First-principles data

Q: What does GGA-PBE give for Ca<sub>2</sub>MnGe<sub>3</sub> [No. 58]?
A: The lattice constant a is 10.96 Å, the length of lattice vector b is 11.12 Å and the c lattice constant is 4.282 Å.

Q: What does r²SCAN give for rutile nickel fluoride [No. 136] ((001)-plane biaxial strain: +1.6%, cell clamped out of plane)?
A: The m<sub>e</sub>* is 2.19 m0.

Task: estimate the GGA-PBEsol result for K<sub>2</sub>HF [No. 123] ((110) in-plane biaxial strain of +3%) (remark: without LO-TO splitting).
Answer: ω<sub>max</sub>(Γ) 636 cm⁻¹

Q: What does GGA-PBE give for BaCaSn<sub>2</sub>O<sub>6</sub> [No. 123]?
A: The minimum optical phonon frequency ω<sub>min</sub> at the Γ point (imaginary modes negative) is -151.8 cm⁻¹.

Task: estimate the PBE+D3(BJ) result for HgMg<sub>2</sub>Te<sub>3</sub> [No. 156] (remark: doubtful: it includes the strain energy of another functional's geometry).
Answer: formation energy per atom -0.57 eV atom⁻¹

Task: estimate the HSE03 result for wurtzite lithium iodide ((0001)-plane biaxial strain: -2.25%, cell clamped out of plane).
Answer: calculated E<sub>gap</sub> 5.38 eV
In experiments on LiI (P63mc), the optical gap is 6.12 eV (film, exciton spectrum).

Q: What does WC give for MgZnSe2 [P4/mmm] (+2.25% shear strain between [110] and [001])?
A: The strain energy is 1.238 meV/atom and the shear stress component is 0.895 GPa.

Task: estimate the Stillinger-Weber (force field) result for Zn2SeTe [P3m1].
Answer: atomic volume 25.6 A^3/atom

Q: What does HSE06@PBE give for Mg<sub>2</sub>SnSiO<sub>6</sub> [No. 8]?
A: The calculated E<sub>gap</sub> is 4.09 eV.

Q: What does PBE+D3(BJ) give for Sb [Pm-3m]?
A: The atomic volume is 28.8 A^3/atom.
Experimentally, Sb (Pm-3m) has a volume of 31.55 Å³/atom (diffraction).

Q: What does GGA-PBEsol give for PdPtCo<sub>2</sub>O<sub>4</sub> [No. 12] ((100) in-plane biaxial strain of -3%)?
A: The d<sub>max</sub> from Co to its first coordination shell is 1.870 Å and the strain along the (100) plane normal is 1.710 %.

Task: estimate the WC result for Li2Br3 [R-3c] (on the lattice of Li2I3).
Answer: D(E) averaged from about 0.2 eV below to about 0.2 eV above E<sub>F</sub> 1.515 states/eV per atom

Task: estimate the PBEsol+D3(BJ) result for InGa<sub>3</sub>TeSe<sub>3</sub> [No. 156] ((0001) in-plane biaxial strain of -2.4%).
Answer: m<sub>e</sub>* 0.10 m0

Q: What does revPBE give for nickel(II) sulfide [No. 225] ((001) in-plane biaxial strain of -1%)?
A: The atomic volume is 13.2 A^3/atom.
Experimentally, unstrained NiS (R3m) has a volume of 13.96 Å³/atom (diffraction).

Task: estimate the PET-MAD-S 1.6 (machine-learned potential) result for HfTi5N6 [P-6m2].
Answer: bulk modulus B 255 GPa

Q: What does GGA-PBEsol give for CdPbSSe [No. 160]?
A: The calculated density is 7.487 g cm⁻³, the average nearest-neighbour interatomic distance is 2.815 Å, the lattice constant a is 4.076 Å, the c lattice constant is 19.92 Å and the average nearest-neighbor distance at the 6-coordinate Cd site is 2.784 Å.

Task: estimate the MACE-MPA-0 (machine-learned potential) result for Ag2Cu3NiSn2 [Pm] (+3% uniaxial strain along [001]).
Answer: atomic volume 16.0 A^3/atom

Q: What does PBEsol0 give for zinc-blende gallium phosphide [No. 216] ((110)-plane biaxial strain: +2%, cell clamped out of plane)?
A: The calculated min. direct gap is 2.883 eV.
In the lab, unstrained GaP (zincblende, F-43m) shows a smallest direct gap of 2.78 eV (300 K).

Q: What does GGA-PBE give for TaVO<sub>5</sub> [No. 107] (remark: doubtful: it includes the strain energy of another functional's geometry)?
A: The formation energy per atom is -2.40 eV atom⁻¹.

Task: estimate the GGA-PBEsol result for HfVNi<sub>2</sub> [No. 123].
Answer: formation energy per atom -0.20 eV atom⁻¹

Task: estimate the r²SCAN result for zinc-blende Si<sub>0.5</sub>Ge<sub>0.5</sub>.
Answer: formation energy per atom 0.01 eV atom⁻¹

Task: estimate the r²SCAN result for rutile-type silica (+0.75% [110]/[001] shear strain).
Answer: calculated E<sub>gap</sub> 6.06 eV
Measurements on unstrained SiO2 (P42/mnm) find an optical gap of 8.75 eV (single crystal, 290 K, optical absorption threshold).

Q: What does PET-OMat-S (machine-learned potential) give for Zr<sub>2</sub>Ta<sub>3</sub>N<sub>5</sub> [No. 139] (remark: without LO-TO splitting)?
A: The ω<sub>max</sub>(Γ) is 566 cm⁻¹.

Task: estimate the PBE+D3(BJ) result for SnZnO<sub>2</sub> [No. 99] (at a pressure of 2 GPa).
Answer: lattice constant a 3.881 Å, c lattice constant 11.80 Å, calculated density 6.057 g cm⁻³ and average nearest-neighbour interatomic distance 2.103 Å

Task: estimate the DFT-LDA result for In<sub>6</sub>As<sub>5</sub>N [No. 157] ((0001) in-plane biaxial strain of -2.4%).
Answer: strain energy 12.79 meV/atom and mean in-plane stress σ<sub>∥</sub> (positive = tensile) -3.542 GPa

Q: What does PBE0@PBE give for Ag<sub>2</sub>GeS<sub>3</sub> [No. 36]?
A: The calculated E<sub>gap</sub> is 2.37 eV.
When it is measured, the band gap is 1.98 eV (optical absorption edge).

Task: estimate the GGA-PBE result for Fe<sub>7</sub>Co<sub>6</sub>Ni [No. 10] ((001) in-plane biaxial strain of +1%).
Answer: lattice constant a 6.406 Å, length of lattice vector b 2.898 Å, c lattice constant 8.862 Å, calculated density 8.182 g cm⁻³, average nearest-neighbour interatomic distance 2.460 Å and shortest Co nearest-neighbour distance 2.456 Å

Q: What does PET-OMat-S (machine-learned potential) give for ordered In<sub>0.5</sub>Al<sub>0.5</sub>N [No. 160] (at a pressure of 6 GPa)?
A: The atomic volume is 12.8 A^3/atom.

Q: What does GGA-PBEsol give for CdCuAl<sub>2</sub> [No. 164]?
A: The atomic volume is 18.1 A^3/atom.

Task: estimate the DFT-LDA result for VAl<sub>3</sub>O<sub>6</sub> [No. 146].
Answer: largest atomic spin magnetic moment 1.766 Bohr magnetons

Q: What does PBE+SOC give for B2 MnNi?
A: The D(E) averaged from about 0.2 eV below to about 0.2 eV above E<sub>F</sub> is 0.739 states/eV per atom, the mean carrier speed at the Fermi energy is 2.942 10⁵ m/s and the largest atomic spin magnetic moment is 3.394 Bohr magnetons.

Q: What does HSE06@PBE give for Li2TaNbO6 [R3] (-0.75% biaxial strain in the (0001) plane)?
A: The calculated E<sub>gap</sub> is 5.46 eV.